Calculated properties

With PET-OMat-S+D3(BJ) (machine-learned potential), we obtain for triclinic C6H10Cl4N4Pt [P-1] (at p = 0.5 GPa) a volume of 11.9 Å³/atom. When C6H10Cl4N4Pt (P-1) at ambient pressure is measured, the volume is 12.15 Å³/atom (293 K, diffraction).
Calculations on orthorhombic CrAs2 [Pnnm] (parallel spin alignment) with vdW-DF-cx yield a volume of 17.0 Å³/atom.